monoclinic Ba3FeTa2O9 [C2/m, No. 12]; PBE+U; largest local magnetic moment (spin contribution) 3.750 Bohr magnetons
TiCr4Re24 [I-43m]; PBE; largest local magnetic moment (spin contribution) 2.250 Bohr magnetons
orthorhombic MnTiO2Br2 [Pmm2, No. 25], +2% biaxial strain parallel to (001), zero out-of-plane strain; rev-vdW-DF2; largest local magnetic moment (spin contribution) 4.308 Bohr magnetons; strain energy per atom 7.702 meV/atom; direction-averaged in-plane stress σip (positive for tension) 3.348 GPa
tetragonal NdOI [P4/nmm, No. 129], at a pressure of 4 GPa; r2SCAN; largest local magnetic moment (spin contribution) 2.674 Bohr magnetons
rhombohedral TiAlI6 [R3, No. 146], fixed TiCrI6 cell; LDA+U; largest local magnetic moment (spin contribution) 0.766 Bohr magnetons
monoclinic Fe3NiO6 [Pc, No. 7]; PBE+U; largest local magnetic moment (spin contribution) 4.220 Bohr magnetons
monoclinic V4HgO10 [C2/m, No. 12]; r2SCAN; largest local magnetic moment (spin contribution) 0.780 Bohr magnetons
CdMnTe2 [Cmmm], -2% biaxial strain in the (100) plane; PBEsol; largest local magnetic moment (spin contribution) 4.399 Bohr magnetons
Cr2O3 [R-3c]; PBEsol; largest local magnetic moment (spin contribution) 2.432 Bohr magnetons; vs experiment: ordered moment = 2.48 μB (for Cr, by spherical neutron polarimetry)
NiCdTi2O6 [R3], on the lattice of NiZnTi2O6; PW91; largest local magnetic moment (spin contribution) 1.497 Bohr magnetons
NiClI, 2D sheet; PBE; largest local magnetic moment (spin contribution) 1.334 Bohr magnetons
CuFeF3 [P21/c]; r2SCAN; largest local magnetic moment (spin contribution) 3.680 Bohr magnetons